| formula | symmetry | system | experimental value | method | remark | result |
|---|---|---|---|---|---|---|
| tetragonal SnSi₅ | I4̄m2 | -1.2% [100] uniaxial strain | - | DFT (PBEsol) | - | lattice constant c 16.99 angstrom; volumetric mass density 3.261 g/cm^3; nearest-neighbor distance averaged over all atoms 2.397 angstrom; shortest Sn–neighbor distance in the first coordination shell 2.538 angstrom; largest Sn–ligand distance in the first coordination shell 2.543 angstrom; average transverse strain 0.267 % |
| orthorhombic lead zirconate titanate 50/50 | Pmm2 | - | - | DFT (PBE) | doubtful | lattice constant c 4.501 angstrom |
| rhombohedral IrPt | R3̄m | biaxially strained by -1.5% in the (101̄0) plane | - | DFT (r2SCAN) | - | lattice constant c 13.19 angstrom; volumetric mass density 22.06 g/cm^3; nearest-neighbor distance averaged over all atoms 2.714 angstrom; shortest Ir–neighbor distance in the first coordination shell 2.714 angstrom; largest Ir–ligand distance in the first coordination shell 2.789 angstrom; lattice strain perpendicular to the (101̄0) planes 1.563 % |
| rhombohedral Hf₄TiN₅ | R3̄m | - | - | DFT (PBEsol) | doubtful | lattice constant c 38.38 angstrom |
| tetragonal Ba₂ZrNbO₆ | P4/mmm | +2% [100] uniaxial strain | - | DFT (PBE) | - | lattice constant c 8.324 angstrom; volumetric mass density 6.260 g/cm^3; nearest-neighbor distance averaged over all atoms 2.243 angstrom; shortest O–neighbor distance in the first coordination shell 2.031 angstrom; largest O–ligand distance in the first coordination shell 2.132 angstrom; average transverse strain -0.449 % |
| Sr2Pd4As2SbP | P4mm | +0.8% biaxial strain in the (100) plane | - | DFT (r2SCAN) | - | lattice constant c 10.59 angstrom; volumetric mass density 7.327 g/cm^3; nearest-neighbor distance averaged over all atoms 2.685 angstrom; shortest Sb–neighbor distance in the first coordination shell 2.661 angstrom; largest Sb–ligand distance in the first coordination shell 2.760 angstrom; lattice strain perpendicular to the (100) planes -0.622 % |
| tetragonal KCu₄Se₃ | P4/mmm | +2.4% [100] uniaxial strain | unstrained KCu4Se3 (P4/mmm): a = 4.019, c = 9.72 Å | DFT (r2SCAN) | - | lattice constant c 9.698 angstrom; volumetric mass density 5.616 g/cm^3; nearest-neighbor distance averaged over all atoms 2.563 angstrom; shortest Cu–neighbor distance in the first coordination shell 2.417 angstrom; largest Cu–ligand distance in the first coordination shell 2.844 angstrom; average transverse strain -0.704 % |
| tetragonal Sr₂ZrHfO₆ | I4/m | biaxially strained by -1.5% in the (110) plane | - | DFT (PBEsol) | - | lattice constant c 8.173 angstrom; volumetric mass density 6.748 g/cm^3; nearest-neighbor distance averaged over all atoms 2.154 angstrom; shortest O–neighbor distance in the first coordination shell 2.038 angstrom; largest O–ligand distance in the first coordination shell 2.102 angstrom; lattice strain perpendicular to the (110) planes 0.872 % |
| tetragonal Fe₂CoNi | P4/mmm | -2.25% [100] uniaxial strain | - | DFT (PBEsol) | - | lattice constant c 3.469 angstrom; volumetric mass density 8.884 g/cm^3; nearest-neighbor distance averaged over all atoms 2.458 angstrom; shortest Fe–neighbor distance in the first coordination shell 2.458 angstrom; largest Fe–ligand distance in the first coordination shell 2.486 angstrom; average transverse strain 0.717 % |
| Ti4ZnGeC2 | P-6m2 | -1% biaxial strain in the (10-10) plane | - | DFT (PBE) | - | lattice constant c 13.22 angstrom; volumetric mass density 5.450 g/cm^3; nearest-neighbor distance averaged over all atoms 2.275 angstrom; shortest C–neighbor distance in the first coordination shell 2.098 angstrom; largest C–ligand distance in the first coordination shell 2.125 angstrom; lattice strain perpendicular to the (101̄0) planes 0.527 % |
| hexagonal TaWN₂ | P6̄m2 | biaxially strained by -0.75% in the (101̄0) plane | - | DFT (PBEsol) | - | lattice constant c 5.700 angstrom; volumetric mass density 15.89 g/cm^3; nearest-neighbor distance averaged over all atoms 2.183 angstrom; shortest N–neighbor distance in the first coordination shell 2.176 angstrom; largest N–ligand distance in the first coordination shell 2.206 angstrom; lattice strain perpendicular to the (101̄0) planes 0.512 % |
| rhombohedral Cu₇Al | R3̄m | biaxially strained by -1.6% in the (112̄0) plane | - | DFT (PBEsol) | - | lattice constant c 48.37 angstrom; volumetric mass density 8.415 g/cm^3; nearest-neighbor distance averaged over all atoms 2.485 angstrom; shortest Cu–neighbor distance in the first coordination shell 2.475 angstrom; largest Cu–ligand distance in the first coordination shell 2.625 angstrom; lattice strain perpendicular to the (112̄0) planes 1.722 % |
| tetragonal Ta₄VC₅ | I4/mmm | +3% [100] uniaxial strain | - | DFT (PBE) | - | lattice constant c 22.02 angstrom; volumetric mass density 12.54 g/cm^3; nearest-neighbor distance averaged over all atoms 2.173 angstrom; shortest V–neighbor distance in the first coordination shell 2.136 angstrom; largest V–ligand distance in the first coordination shell 2.241 angstrom; average transverse strain -0.688 % |
| tetragonal Ta₂MoC₃ | I4/mmm | -1% [100] uniaxial strain | - | DFT (PBE) | - | lattice constant c 13.40 angstrom; volumetric mass density 12.49 g/cm^3; nearest-neighbor distance averaged over all atoms 2.191 angstrom; shortest Mo–neighbor distance in the first coordination shell 2.214 angstrom; largest Mo–ligand distance in the first coordination shell 2.254 angstrom; average transverse strain 0.269 % |
| trigonal ZnAl₂ | P3̄m1 | - | - | DFT (PBE) | doubtful: the k-mesh, or the interpolation on it, may be too coarse | lattice constant c 6.991 angstrom; volumetric mass density 4.100 g/cm^3; largest Zn–ligand distance in the first coordination shell 2.832 angstrom |
| HfVN2 | P4/mmm | -3.6% uniaxial strain along [100] | - | DFT (PBE) | not the ground state | lattice constant c 4.397 angstrom; volumetric mass density 10.30 g/cm^3; nearest-neighbor distance averaged over all atoms 2.174 angstrom; shortest V–neighbor distance in the first coordination shell 2.174 angstrom; largest V–ligand distance in the first coordination shell 2.199 angstrom; average transverse strain 0.961 % |
| AlB2-type scandium diboride | - | +2% [112̄0] uniaxial strain | unstrained ScB2 (P6/mmm): a = 3.142, c = 3.508 Å (single crystal, 213 K, single-crystal X-ray diffraction); unstrained ScB2 (hexagonal, P6/mmm): density = 3.67 g/cm³ | DFT (PBEsol) | - | lattice constant c 3.474 angstrom; volumetric mass density 3.692 g/cm^3; nearest-neighbor distance averaged over all atoms 2.034 angstrom; shortest Sc–neighbor distance in the first coordination shell 2.504 angstrom; largest Sc–ligand distance in the first coordination shell 2.523 angstrom; average transverse strain -0.234 % |
| trigonal PbHgS₂ | P3m1 | - | - | r2SCAN+D3(BJ) | - | lattice constant c 15.31 angstrom; volumetric mass density 6.731 g/cm^3; nearest-neighbor distance averaged over all atoms 2.585 angstrom |
| wurtzite zinc monosulfide | - | biaxially strained by +1.5% in the (101̄0) plane | unstrained ZnS (wurtzite 2H, P63mc): density = 4.09 g/cm³ (X-ray density); unstrained ZnS (wurtzite, P63mc): a = 3.814, c = 6.258 Å (metastable phase, stable above 1020 C) | DFT (PBEsol) | - | lattice constant c 6.304 angstrom; volumetric mass density 4.130 g/cm^3; nearest-neighbor distance averaged over all atoms 2.326 angstrom; shortest S–neighbor distance in the first coordination shell 2.326 angstrom; largest S–ligand distance in the first coordination shell 2.344 angstrom; lattice strain perpendicular to the (101̄0) planes -1.220 % |
| tetragonal Ga₃Al₂N₅ | I4̄m2 | +2% [100] uniaxial strain | - | DFT (PBE) | - | lattice constant c 22.14 angstrom; volumetric mass density 4.839 g/cm^3; nearest-neighbor distance averaged over all atoms 1.942 angstrom; shortest Al–neighbor distance in the first coordination shell 1.912 angstrom; largest Al–ligand distance in the first coordination shell 1.931 angstrom; average transverse strain -0.510 % |
| tetragonal Hf₂GeSiO₈ | I4̄ | biaxially strained by -1% in the (100) plane | - | DFT (PBE) | - | lattice constant c 10.46 angstrom; volumetric mass density 8.024 g/cm^3; nearest-neighbor distance averaged over all atoms 1.794 angstrom; shortest O–neighbor distance in the first coordination shell 1.670 angstrom; largest O–ligand distance in the first coordination shell 1.783 angstrom; lattice strain perpendicular to the (100) planes 0.765 % |
| tetragonal PtPd₂NiSi₂ | P4̄m2 | biaxially strained by +0.75% in the (100) plane | - | DFT (PBEsol) | - | lattice constant c 5.546 angstrom; volumetric mass density 9.908 g/cm^3; nearest-neighbor distance averaged over all atoms 2.403 angstrom; shortest Pd–neighbor distance in the first coordination shell 2.383 angstrom; largest Pd–ligand distance in the first coordination shell 2.811 angstrom; lattice strain perpendicular to the (100) planes -0.913 % |
| trigonal GeSi₃ | P3m1 | biaxially strained by +2% in the (101̄0) plane | - | DFT (PBE) | - | lattice constant c 6.574 angstrom; volumetric mass density 2.969 g/cm^3; nearest-neighbor distance averaged over all atoms 2.403 angstrom; shortest Si–neighbor distance in the first coordination shell 2.390 angstrom; largest Si–ligand distance in the first coordination shell 2.483 angstrom; lattice strain perpendicular to the (101̄0) planes -0.816 % |
| CdI2-type titanium(IV) telluride | - | - | a = 3.77, c = 6.51 Å (CdI2 type (C6)) | DFT (PBE) | doubtful | lattice constant c 6.782 angstrom |